Calculated properties

When NbNi2Ga (P4/mmm) is calculated with OFR2, the N(E) within ~0.2 eV of E$_F$ is 0.671 states/eV per atom and the mean Fermi speed is 4.573 10⁵ m/s.
We ran r2SCAN on monoclinic BiBaAs (P2$_1$/m, monoclinic) (in the unit cell of BaSbAs) (remark: doubtful) and found that its N(E) within ~0.2 eV of E$_F$ is 0.321 states/eV per atom.
We ran PBEsol on orthorhombic Al$_4$CuNi$_2$Co (Pmmm, orthorhombic) and found that its N(E) within ~0.2 eV of E$_F$ is 0.475 states/eV per atom, its isotropic shear modulus μ (Hill approximation) is 74.57 GPa, its Young's modulus (Voigt–Reuss–Hill average) is 194.7 GPa, its Voigt-Reuss-Hill Poisson ratio ν$_{VRH}$ is 0.305, its speed of sound (longitudinal, polycrystalline) is 6.617 km/s and its aggregate shear-wave velocity V$_S$ is 3.502 km/s.
We ran WC on cubic Tl$_4$SbBi$_3$ (P-43m, cubic) and found that its N(E) within ~0.2 eV of E$_F$ is 0.201 states/eV per atom.
When cubic perovskite FeSrO$_3$ (Pm-3m, cubic) (+4.5% strain along [001], no Poisson relaxation) is calculated with HISS, the N(E) within ~0.2 eV of E$_F$ is 0.079 states/eV per atom, the spin polarization near E$_F$ is 100 %, the largest single-site spin moment (m$_{max}$) is 3.792 μB, the strain-induced change in total energy is 18.38 meV per atom and the uniaxial stress (tension positive) is 10.84 GPa. In experiments on unstrained FeSrO3 (cubic perovskite, Pm-3m), the ordered moment is 2.96 μB (single crystal, for Fe, 2 K, single-crystal neutron diffraction).
We ran LDA on tetragonal ZnLi$_3$ (P4/mmm, tetragonal) and found that its N(E) within ~0.2 eV of E$_F$ is 0.420 states/eV per atom.
We ran r2SCAN+D3(BJ) on C11b PdTi$_2$ (-1.5% (100) biaxial strain) and found that its N(E) within ~0.2 eV of E$_F$ is 0.560 states/eV per atom, its mean Fermi speed is 4.546 10⁵ m/s, its strain-induced change in total energy is 5.481 meV per atom and its average in-plane stress (tensile positive) is -3.825 GPa.
When Ca4La4IrRu (I4/mmm) (+1% biaxial strain in the (001) plane) is calculated with r2SCAN+SOC, the N(E) within ~0.2 eV of E$_F$ is 0.779 states/eV per atom.
We ran r2SCAN on trigonal ordered SnSi$_{1.5}$Ge$_{0.5}$C$_2$ (P3m1, trigonal) (+1% strain along [11-20], no Poisson relaxation) and found that its N(E) within ~0.2 eV of E$_F$ is 0.088 states/eV per atom, its strain-induced change in total energy is 1.221 meV per atom and its uniaxial stress (tension positive) is 2.562 GPa.
When tetragonal RuMo$_2$ (P4/mmm, tetragonal) is calculated with PBEsol, the N(E) within ~0.2 eV of E$_F$ is 1.280 states/eV per atom, the Drude plasma energy ħω_p averaged over directions is 5.576 eV, the Drude ħω_p (ab-plane component) is 5.461 eV, the c-axis unscreened plasma energy is 5.800 eV, the ρ × λ (directional average) is 6.693 10⁻¹⁶ Ω m² and the in-plane ρλ product is 6.803 10⁻¹⁶ Ω m².
We ran PBEsol on HfTi2InB (P4/mmm) and found that its N(E) within ~0.2 eV of E$_F$ is 0.676 states/eV per atom, its isotropic shear modulus μ (Hill approximation) is 95.87 GPa, its Young's modulus (Voigt–Reuss–Hill average) is 232.1 GPa, its c$_{11}$ is 295.4 GPa, its c$_{12}$ is 58.85 GPa and its c$_{13}$ is 43.06 GPa.
We ran BEEF-vdW on HfTaAl2 (Cmmm) and found that its N(E) within ~0.2 eV of E$_F$ is 0.561 states/eV per atom, its mean Fermi speed is 5.020 10⁵ m/s, its Drude plasma energy ħω_p averaged over directions is 5.462 eV and its ρ × λ (directional average) is 10.21 10⁻¹⁶ Ω m².